First-principles data

iron palladium boride (Fe3PdB2) (No. 42) by DFT (PBEsol) => crystallographic density Dx 8.585 g/cm3, mean nearest-neighbour distance 2.180 Å, lattice parameter a 4.334 Å, unit-cell parameter b 7.249 Å, c 7.278 Å, mean bond length between the Pd site and its 15 nearest neighbours 2.540 Å
MoAs (I41md) by DFT (PBEsol) => crystallographic density Dx 8.918 g/cm3, mean nearest-neighbour distance 2.535 Å, lattice parameter a 3.326 Å, c 11.50 Å, mean bond length between the Mo site and its 6 nearest neighbours 2.539 Å
Ca2SnGeF8 (No. 99) by r²SCAN+rVV10 => crystallographic density Dx 4.267 g/cm3, mean nearest-neighbour distance 2.155 Å, lattice parameter a 4.118 Å, c 9.715 Å, mean bond length between the Ca site and its 4 nearest neighbours 2.334 Å
silver aluminum gallium sulfide (Ag2AlGaS4) (No. 82) by DFT (PBE) => crystallographic density Dx 4.186 g/cm3, mean nearest-neighbour distance 2.356 Å, lattice parameter a 5.757 Å, c 10.55 Å, mean bond length between the S site and its 4 nearest neighbours 2.432 Å
scandium aluminum nitride (ScAlN2) (No. 12) by DFT (PBE) => crystallographic density Dx 4.106 g/cm3, mean nearest-neighbour distance 2.107 Å, lattice parameter a 10.12 Å, unit-cell parameter b 3.048 Å, c 5.317 Å, interaxial angle β in the conventional cell 99.46 °
cubic perovskite CaMoO3 (No. 221) by DFT (PBE) => crystallographic density Dx 4.933 g/cm3, mean nearest-neighbour distance 2.142 Å, lattice parameter a 3.957 Å, mean bond length between the Mo site and its 6 nearest neighbours 1.978 Å [experiment: CaMoO3 (perovskite type, Pnma): density = 5.171 g/cm³ (X-ray cell volume)]
La5Sn3 intermetallic (No. 193) by r2SCAN meta-GGA => crystallographic density Dx 6.290 g/cm3, mean nearest-neighbour distance 3.305 Å, lattice parameter a 9.515 Å, c 7.074 Å, mean bond length between the Sn site and its 11 nearest neighbours 3.589 Å
AlB2-type VB2 by r2SCAN meta-GGA => crystallographic density Dx 5.168 g/cm3, mean nearest-neighbour distance 1.914 Å, lattice parameter a 2.987 Å, c 3.017 Å, mean bond length between the V site and its 12 nearest neighbours 2.291 Å [experiment: density = 5.1 g/cm³ (AlB2 type, X-ray density), a = 2.998, c = 3.056 Å (295 K, diffraction)]
VMo3STe7 (P3m1) by rev-vdW-DF2 => crystallographic density Dx 7.231 g/cm3, mean nearest-neighbour distance 2.673 Å, lattice parameter a 3.494 Å, c 27.45 Å, mean bond length between the V site and its 6 nearest neighbours 2.684 Å
ZrSiC2 (No. 160) by DFT (PBE) => crystallographic density Dx 4.419 g/cm3, mean nearest-neighbour distance 1.983 Å, lattice parameter a 3.314 Å, c 16.98 Å, mean bond length between the Zr site and its 4 nearest neighbours 2.159 Å
In4AlN3Sb2 (No. 8) by DFT (PBEsol) => crystallographic density Dx 6.538 g/cm3, mean nearest-neighbour distance 2.224 Å, lattice parameter a 23.21 Å, unit-cell parameter b 3.277 Å, c 5.279 Å, interaxial angle β in the conventional cell 102.5 °
Y2PCl2F (No. 47) by DFT (PBEsol) => crystallographic density Dx 3.391 g/cm3, mean nearest-neighbour distance 2.539 Å, lattice parameter a 4.883 Å, unit-cell parameter b 5.467 Å, c 5.479 Å, mean bond length between the F site and its 2 nearest neighbours 2.442 Å